Calculated properties

Q: What does hybrid DFT (HSE06) give for AlIn5B2N8 (space group P3m1, trigonal) (pressure: 3 GPa)?
A: The theoretical direct band gap is 0.847 eV.

Task: estimate the PET-OMat-S (machine-learned potential) result for Ga2Mo (space group P6_222, hexagonal) (biaxially strained by -1.5% in the (0001) plane).
Answer: total energy per atom referenced to zero strain 6.921 meV/atom and avg. in-plane stress (+ = tension) -4.136 GPa

Task: estimate the DFT-PBEsol result for Co2NbTaSi4 (space group P-4m2, tetragonal) (remark: without LO-TO splitting).
Answer: top zone-centre optical mode 419 cm-1

Task: estimate the DFT-PBEsol result for Mg5S3Se2 (space group Immm, orthorhombic).
Answer: K0 72 GPa

Task: estimate the CHGNet 0.3.0+D3(BJ) (machine-learned potential) result for Fe4Si3Ge3 (space group C222, orthorhombic).
Answer: V/N 12.5 Å3/atom

Task: estimate the PBEsol0 result for HfZr2S2Se4 (space group P3m1, trigonal) (biaxially strained by -1.5% in the (0001) plane).
Answer: theoretical electronic band gap 1.35 eV

Task: estimate the DFT-PBEsol result for ZrTeSe (space group P1) (P1 order with 54% unlike pairs).
Answer: formation enthalpy -1.04 eV/atom

Task: estimate the DFT-PBEsol result for Ca3BeGe6 (space group Pm).
Answer: formation enthalpy -0.27 eV/atom

Q: What does DFT-PBEsol give for Mo5Nb (space group Cmmm, orthorhombic)?
A: The V/N is 15.6 Å3/atom.

Q: What does DFT-PBEsol give for GaYH6 (space group Fm-3m, cubic)?
A: The shear modulus (VRH average) is 18.74 GPa, the Young's modulus E in the Hill approximation is 49.42 GPa, the second-order elastic constant C11 is 108.2 GPa, the second-order elastic constant C12 is 13.94 GPa and the second-order elastic constant C44 is 8.95 GPa.

Q: What does DFT (r2SCAN) give for NbBaP2O8 (space group P-3m1, trigonal) (under +3.38% shear between [0001] and [1-100])?
A: The avg. NN distance rNN is 1.675 Å and the longest Ba–neighbour distance in the first coordination sphere is 3.101 Å.

Task: estimate the DFT-PBEsol result for CdUO4 (space group Cmmm, orthorhombic) (ε = +2.4% along [001], all other strain components zero) (remark: without LO-TO splitting).
Answer: top zone-centre optical mode 694 cm-1

Task: estimate the DFT (LDA) result for Sb4S3 (space group R-3m, rhombohedral) (-1.5% biaxial strain in (0001), no Poisson relaxation).
Answer: density of states within about 0.4 eV of the Fermi energy 0.123 states/eV per atom

Q: What does PET-OMat-S (machine-learned potential) give for manganese aluminum boride MAB phase (biaxially strained by -1.2% in the (001) plane)?
A: The V/N is 8.9 Å3/atom.
In experiments on unstrained Mn2AlB2 (Cmmm), the volume is 9.35 Å³/atom (diffraction).

Q: What does DFT-PBEsol give for Ba2SeH2 (space group I4/mmm, tetragonal) (+0.8% uniaxial deformation along [100])?
A: The V/N is 23.3 Å3/atom.

Task: estimate the hybrid DFT (HSE06) result for Pd7Mo (space group I4/mmm, tetragonal).
Answer: density of states within about 0.2 eV of the Fermi energy 0.637 states/eV per atom, shear modulus (VRH average) 74.63 GPa, Young's modulus E in the Hill approximation 198.4 GPa, second-order elastic constant C11 272.9 GPa, second-order elastic constant C12 159.6 GPa and second-order elastic constant C13 157.1 GPa

Q: What does DFT-PBEsol give for strontium metatantalate (space group P-31m, trigonal) (+2.4% biaxial strain in (10-10), no Poisson relaxation) (remark: doubtful)?
A: The orientationally averaged effective hole mass (harmonic average) is 4.183 m0.

Q: What does PET-MAD-S 1.6 (machine-learned potential) give for Zn4SSe2Te (space group I-42m)?
A: The K0 is 59 GPa.

Q: What does MACE-MPA-0 (machine-learned potential) give for Cu4CaBaO6 (space group Pmm2, orthorhombic)?
A: The min. optical phonon freq. at Γ (imag. as negative) is 54.99 cm-1.

Task: estimate the DFT (r2SCAN) result for TlLa2NaSe3S (space group C2/m, monoclinic) (C2/m site ordering, fraction of unlike pairs = 42%).
Answer: energy relative to the ordered Pm structure 6.005 meV/atom

Task: estimate the DFT-PBEsol result for TiCu2Tl2Se4 (space group C2/m, monoclinic).
Answer: formation enthalpy -0.56 eV/atom

Q: What does SevenNet-l3i5 (machine-learned potential) give for Pt2Pd8MgInGe2 (space group I4/mmm) (+2.4% biaxial strain in the (001) plane)?
A: The total energy per atom referenced to zero strain is 6.234 meV/atom and the avg. in-plane stress (+ = tension) is 2.397 GPa.

Task: estimate the PBEsol+DMFT result for D022 Pd3Nb (biaxially strained by -3% in the (110) plane).
Answer: theoretical electronic band gap 0.00 eV

Q: What does HSEsol give for Ag3Zn6Ga2BO12 (space group I222)?
A: The theoretical electronic band gap is 1.56 eV.